DFT results

[vdW-DF-C09] LiFeP (space group P4/nmm, tetragonal), neutral vacancy on the P sublattice, supercell size: 24 atoms, reference: pure elements: ΔEf = 4.06 eV
[PBEsol] ScAlN2 (space group I41/amd): V/N = 9.9 A^3/atom
[LDA] MnP-type IrSi (space group Pnma), (001) surface, 6.3 Å film: work function φ = 5.04 eV; vs experimental value: IrSi (Pnma): work function = 5.08 eV (photoemission in UHV)
[LAK] GeSiO4(100) slab (space group Pmn21, orthorhombic), 8.4 Å thick layer: CBM depth below vacuum = 5.46 eV
[PBE] CuPt-ordered InAlP2 (space group R3m), Sn substituting for In, 1 in 7: unit-cell parameter a = 4.037 angstrom, length of lattice vector c = 20.08 angstrom, mean distance between the dopant and its 4 nearest neighbours = 2.576 angstrom, ΔV/V (per-atom volumes) = 0.325 %
[AM05] PtPdGe2 (space group Pmc21, orthorhombic) (remark: doubtful: it includes the strain energy of another functional's geometry): formation energy from the elements = -0.44 eV atom⁻¹
[PBEsol] YSeH(11-20) slab (space group P-6m2, hexagonal), 5.7 Å thick layer: specific surface energy = 1.30 J/m²
[PBEsol] In6P3As2Sb (space group P1), neutral As interstitial, 24-atom cell, from the pure elements (remark: doubtful): ΔEf = 2.45 eV
[PBE+rVV10L] MoSeS (space group P-3m1, trigonal), Sb-for-S substitution (site 1 of 2), 1 in every 12 substituted (remark: doubtful: it includes the strain energy of another functional's geometry): substitution energy = 2.29 eV
[PBE+D3(BJ)] Pt2SSe3 (space group P-3m1, trigonal): unit-cell parameter a = 3.724 angstrom, length of lattice vector c = 19.11 angstrom
[PBE] Al2O3(11-20) slab (space group R3m, rhombohedral), 10.6 Å thick layer: specific surface energy = 1.38 J/m²; vs experimental value: Al2O3 (phase not stated): mean surface energy = 0.905 J/m² (polycrystal)
[PBE] TiTaC2 (space group R-3m, rhombohedral): N(E) within ~0.2 eV of EF = 0.287 states/eV per atom